{"compound": "wolframite-type ScTaO4", "space_group": "P2/c", "system": "-3% uniaxial strain along [010]", "method": "r2SCAN", "lattice constant a [Å]": 4.876, "lattice constant b [Å]": 5.519, "lattice constant c [Å]": 5.125, "density [g/cm³]": 6.985, "mean distance to the nearest neighbour [Å]": 1.950, "shortest distance from Sc to its first shell of neighbours [Å]": 2.076}
{"compound": "K2NaAuO", "space_group": "P4/mmm", "method": "SOGGA11", "volume [Å³ per atom]": 33.0}
{"compound": "Sr2SiF8", "space_group": "C2/m", "method": "PBEsol", "mean electron effective mass [electron masses]": 0.56}
{"compound": "α-Cr2O3", "method": "r2SCAN", "remark": "not the ground state", "volume [Å³ per atom]": 9.7, "lab value": "volume = 9.65 Å³/atom (diffraction)"}
{"compound": "Cs2ZrCl6", "space_group": "P-3m1", "method": "MS1", "formation energy [eV per atom]": -2.14, "lab value": "Cs2ZrCl6 (Fm-3m): formation enthalpy = -1992 kJ/mol (298 K)"}
{"compound": "ScIrGa2", "space_group": "Cmcm", "system": "at 1.5 GPa", "method": "r2SCAN", "remark": "without LO-TO splitting", "highest zone-center phonon frequency [cm⁻¹]": 237}
{"compound": "CsNaSe", "space_group": "P42/mmc", "method": "PBEsol", "remark": "doubtful: the cell is unstable against strain in DFT", "elastic constant C11 [GPa]": 22.87, "elastic constant C12 [GPa]": 18.13, "elastic constant C13 [GPa]": 10.26, "elastic constant C33 [GPa]": 27.14, "elastic constant C44 [GPa]": -36.14}
{"compound": "Sb3GaSe3STe2", "space_group": "Cm", "method": "rVV10", "hole mass (harmonic mean over directions) [m_e]": 0.380, "highest zone-centre vibration of the computed cell [cm⁻¹]": 232.4, "energy of mixing from Sb3GaSe4Te2 and Sb3GaS4Te2 in the Cm structure [meV/atom]": -7.177}